Simulation summary

With DFT-r2SCAN, we obtain for a La2 O4 Zn1(131) slab (#64) a surface energy of 0.97 J/m2.
With DFT-r2SCAN, we obtain for Ba1 Ca1 S2 (#123) a volume of 28.7 Å³/atom.
Experimentally, O13 Re2 S2 (Pba2) has a volume of 14.13 Å³/atom (153 K, diffraction). Calculations on O13 Re2 S2 (#32) with r²SCAN+rVV10 yield a volume of 13.9 Å³/atom.
With DFT-r2SCAN, we obtain for Co5 Fe2 (#12) a density of 8.61 g/cm³, an energy above competing phases of 10 meV/atom, a cohesive energy of 4.81 eV/atom and a states at Fermi level of 0.70 per eV per atom.
With r²SCAN+rVV10, against HSE06's band edges, we obtain for P incorporated on the S sublattice in Ag2 Ge1 Hg1 S2 Te2 (#5) a defect's acceptor level, above the valence-band top of 0.54 eV and a defect's deepest level, from the nearer band edge of 0.33 eV.
With DFT-r2SCAN, we obtain for C2 Nb1 Th1 (#166) a formation energy of -0.42 eV/atom.
With HSE06 with spin-orbit coupling where it matters, averaged at 300 K, over all directions, we obtain for cubic antiperovskite Mg3SbN a mean hole mass in HSE06 of 0.34 mₑ.
With DFT-r2SCAN, we obtain for Fe1 Nb6 Rh1 (#200) a formation energy of -0.15 eV/atom.